Calculated properties

Crystal & Space group & System & Theory & Remark & Result & observed \\
\hline
Hf2Zr3TiN6 & P3m1 & -3.6% biaxial strain in the (0001) plane & DFT (PBE) & - & DOS near E_F (about ±0.4 eV) 0.313 states/eV per atom & - \\
Sc3Fe2Si3 & No. 63 & [100]–[010] shear strain: +1.12% & DFT-LDA & - & DOS near E_F (about ±0.4 eV) 0.643 states/eV per atom; strain energy E_s 0.609 meV/atom; σ_shear 1.172 GPa & - \\
Ti3MoS8 & No. 187 & uniaxially strained by +2.4% along [11-20] & DFT-LDA & doubtful & DOS near E_F (about ±0.4 eV) 0.307 states/eV per atom & - \\
Tl3AsO3 & No. 160 & - & HSE06 hybrid DFT & - & calculated minimum direct energy gap 2.758 eV & - \\
Pb6SnS7 & R-3 & -1% uniaxial strain along [11-20] & HSE06 hybrid DFT & - & calculated E_g 0.4 eV & - \\
lanthanum orthoferrite (LaFeO3) & No. 167 & under 3 GPa & SevenNet-0 (machine-learned potential) & - & volume 12 Å^3/atom & LaFeO3 (Pnma) at ambient pressure: volume = 12.10 Å³/atom (50 K, diffraction) \\
body-centered cubic aluminum & - & - & DFT (PBEsol) & - & volume 17 Å^3/atom & Al (Fm-3m): volume = 16.60 Å³/atom (diffraction) \\
MoSi2-type AlAu2 & - & - & DFT (PBEsol) & - & formation enthalpy -0.4 eV/atom & AlAu2 (phase not stated): formation enthalpy = -25 kcal/mol, or -0.361 eV/atom (298 K) \\
WSSe & No. 187 & P-6m2 site ordering, fraction of unlike pairs = 7% & DFT-LDA & doubtful: it includes the strain energy of another functional's geometry & formation enthalpy -0.8 eV/atom & - \\
TaMo & No. 166 & under 6 GPa & DFT (PBE) & - & volume 17 Å^3/atom & - \\
InGa5P3As3 & Pm & - & MACE-MPA-0 (machine-learned potential) & - & lowest zone-center optical phonon frequency (negative if imaginary) 56.00 cm-1 & - \\
Zn3Ge3P4F4 & Imm2 & at 3 GPa & DFT (PBE) & - & unit cell dimension a 7.482 Å; lattice constant b 7.494 Å; c 8.631 Å; ρ 4.213 g/cm³; mean nearest-neighbour distance 2.150 Å; shortest F–neighbor distance in the first coordination shell 2.063 Å & - \\
Fe3CoMn3 & No. 8 & - & PET-OMat-S (machine-learned potential) & - & G_H 87.52 GPa; E_Hill 202.9 GPa; VRH Poisson's ratio 0.159; longitudinal sound speed in the polycrystalline material 5.079 km/s; transverse acoustic velocity v_T in polycrystalline form 3.233 km/s; Debye temperature (elastic) 474.6 K & - \\
AgCu3In2 & No. 38 & (001) in-plane biaxial strain of +1.2% & DFT (PBEsol) & - & DOS near E_F (about ±0.2 eV) 0.261 states/eV per atom; mean in-plane normal stress in the tension-positive convention 1.592 GPa & - \\
BaSrCoNiO5 & No. 47 & under 6 GPa & PET-OMat-S (machine-learned potential) & - & volume 13 Å^3/atom & - \\
ZnTiNiO4 & No. 74 & - & DFT (PBEsol) & - & CBM effective mass 1.02 m_e & - \\
Ti3Ta3C4Si2 & P3m1 & -0.8% biaxial strain in the (0001) plane & DFT (PBE) & - & unit cell dimension a 3.103 Å; c 17.92 Å; ρ 8.785 g/cm³; mean nearest-neighbour distance 2.239 Å; shortest Ta–neighbor distance in the first coordination shell 2.174 Å; longest center-to-vertex distance in the Ta coordination polyhedron 2.230 Å & - \\
ordered Cd0.5Mg0.5Te & No. 156 & - & DFT (PBE) & - & CBM effective mass 0.11 m_e & - \\
B3P2As & No. 44 & - & rev-vdW-DF2 & - & lowest zone-center optical phonon frequency (negative if imaginary) 220.6 cm-1 & - \\
CrFeNi2P2 & No. 189 & - & DFT (PBE) & - & volume 11 Å^3/atom & - \\
BaCaZr2O6 & P4/mmm & on the lattice of SrCaZr2O6 & DFT (PBE) & doubtful & directionally averaged hole effective mass (harmonic mean) 1.261 m_e & - \\
GeSi5 & C2/m & -2% uniaxial strain along [010] & Tersoff (force field) & - & volume 20 Å^3/atom & - \\
hafnium germanate (HfGeO4) & No. 115 & - & DFT (PBE) & - & volume 11 Å^3/atom & HfGeO4 (I41/a): volume = 10.34 Å³/atom (diffraction) \\
CuAu-type NiPt & - & - & PET-OMat-S (machine-learned potential) & - & compression modulus 212 GPa & - \\
TiRuC & No. 189 & - & PET-MAD-S 1.6 (machine-learned potential) & - & stiffness matrix element C44 141.0 GPa & - \\
AgNi2Al & No. 156 & (10-10) in-plane biaxial strain of -3.6% & EAM (force field) & - & volume 14 Å^3/atom & - \\
Ga4B3P7 & No. 8 & uniaxially strained by +3% along [001] & PET-OMAD-S (machine-learned potential) & - & volume 16 Å^3/atom & - \\
NaBiS2 & R-3m & +3% uniaxial strain along [11-20] & DFT (PBEsol) & - & volume 24 Å^3/atom & - \\
SrMn2O4 & No. 15 & - & DFT (PBE) & - & volume 13 Å^3/atom & - \\
low kalsilite (KAlSiO4) & - & - & DFT (PBE) & - & calculated minimum direct energy gap 4.790 eV & - \\
RuRhCo2 & Cm & +2% biaxial strain in the (010) plane, other dimensions held & DFT (PBEsol) & - & DOS near E_F (about ±0.2 eV) 1.368 states/eV per atom; average v_F 2.610 10⁵ m/s; spin polarization ratio near the Fermi energy -1.42 %; highest spin moment of any atom 1.521 Bohr magnetons & - \\
wurtzite gallium(III) nitride & - & - & PW91 & - & volume 12 Å^3/atom & volume = 11.52 Å³/atom (diffraction) \\